First-principles data

Zn₄GeSiO₈ (space group I-4) | DFT-PBE | calculated min. direct gap: 2.333 eV
Hf₂SrBaO₆ (space group P4/mmm) | PBE0@PBE | calculated min. direct gap: 6.240 eV
SiO2 (space group I41/amd) | DFT-r2SCAN | calculated min. direct gap: 7.493 eV [experiment: SiO2 (P42/mnm): optical gap = 8.75 eV (single crystal, 290 K, optical absorption threshold)]
TiHfSn₂O₆ (space group Amm2), lattice parameters set to Pb₂HfTiO₆ values | DFT-HSE06 | calculated min. direct gap: 3.038 eV
SnGe₃Si₂N₈ (space group Pm), +2.4% uniaxial strain parallel to [100] | HSE06@PBE | calculated min. direct gap: 3.498 eV
SnSiC₂ (space group P6₃mc), +4.5% shear, axes [1-100] and [0001] | DFT-HSE06 | calculated min. direct gap: 3.053 eV
AgNO₂ (space group Imm2) | rev-vdW-DF2 | calculated min. direct gap: 1.585 eV
GaAl5Sb3As3 (space group P3m1) | DFT-HSE06 | calculated min. direct gap: 0.724 eV
Sn₂CdMgO₆ (space group R3), ε_biax = -2% in the (0001) plane | DFT-r2SCAN | calculated min. direct gap: 2.434 eV
Sr₂CsAsCl₂ (space group P-6m2), +2.25% shear, axes [0001] and [1-100] | HSE06@PBE | calculated min. direct gap: 1.172 eV
Mg₃CdO₄ (space group P3m1), +5.4% shear, axes [0001] and [11-20] | HSE06@PBE | calculated min. direct gap: 2.559 eV
GaAlN2 (space group P3m1) | PBE0@PBE | calculated min. direct gap: 4.556 eV
Cs2TlBiBr6 (space group Fm-3m), +1.5% biaxial strain in the (001) plane, other dimensions held | DFT-PBE | calculated min. direct gap: 1.808 eV
ZnScInO₄ (space group R3m), lattice parameters set to InGaZnO₄ values | HSEsol | calculated min. direct gap: 3.773 eV
Zn₂CdSe₃ (space group P3m1) | PBE0@PBE | calculated min. direct gap: 2.413 eV
TaAlO₄ (space group P-4m2), pressure: 8 GPa | GW (G0W0 from PBE) | calculated min. direct gap: 4.720 eV
Cd2SnMgO4 (space group P4mm), at 7.5 GPa | HSE03 | calculated min. direct gap: 1.820 eV
Ga₃In₂As₅ (space group I-4m2) | revTPSS | calculated min. direct gap: 0.161 eV [experiment: Ga0.6In0.4As (alloy, F-43m): band gap = 0.9 eV (polycrystal, direct, n-type, extrapolated to 0 K, optical absorption)]
PtSnS₄ (space group P2/m), ε_biax = -2% in the (100) plane | HSE06@PBE | calculated min. direct gap: 2.011 eV
α-SnSe (space group Pnma), +2.4% shear, axes [001] and [100] | GW (G0W0 from PBE) | calculated min. direct gap: 1.135 eV [experiment: unstrained SnSe (orthorhombic layered Pmcn, Pnma): smallest direct gap = 1.05 eV (300 K, polarised white-light reflection/transmission)]
Sr2Br3I (space group P-6m2), +2.25% biaxial strain in the (10-10) plane | DFT-PBEsol | calculated min. direct gap: 2.970 eV
Al₃LuN₄ (space group P3m1) | DFT-HSE06 | calculated min. direct gap: 4.186 eV
GeTiO4 (space group F-43m), -1.5% biaxial strain in the (001) plane | DFT (LDA) | calculated min. direct gap: 4.164 eV
Sc2GaAlN4 (space group P3m1), -0.8% biaxial strain in the (0001) plane | DFT-PBE | calculated min. direct gap: 2.793 eV